Simulation summary

We ran DFT-PBEsol on NbCo3Ni2 (P4/mmm) (remark: without LO-TO splitting) and found that its highest Γ-point phonon frequency is 262 1/cm.
We ran DFT-r2SCAN on TlMnF3 (Pm-3m) and found that its electron effective mass m* is 0.48 m0.
We ran SOGGA on MnSe (P63/mmc) (remark: not the ground state) and found that its volume per atom is 16.9 Å³ per atom. Measurements on MnSe (P63mc) find a volume of 24.70 Å³/atom (diffraction).
When BaAg2MnTe4 (#23) is calculated with DFT-r2SCAN, the volume per atom is 32.0 Å³ per atom.
When Hf2Zr2NbS10 (#156) (pressure: 1 GPa) is calculated with r²SCAN+D3(BJ), the unit-cell edge length a is 3.578 Å, the unit cell dimension c is 28.70 Å, the D_calc is 4.974 g/cc, the mean NN distance is 2.528 Å, the shortest bond length from Nb to its first coordination sphere is 2.512 Å and the longest Nb–X distance (X = first-shell neighbor) is 2.512 Å.
We ran SevenNet-0 (machine-learned potential) on Ti2Al2WRu3 (#99) and found that its lowest ω_opt(Γ) (< 0 if imaginary) is 62.87 1/cm.
We ran GLLB-SC on C3H12InN (#160) and found that its computed smallest direct gap is 8.469 eV.
When Co2Ge (#189) is calculated with PBEsol+DMFT, the largest local d moment surviving at long times in the paramagnet is 0.558 μB, the maximum short-time (τ = 0) d-shell moment is 1.494 μB and the ratio of the quasiparticle effective mass to the band mass is 1.902.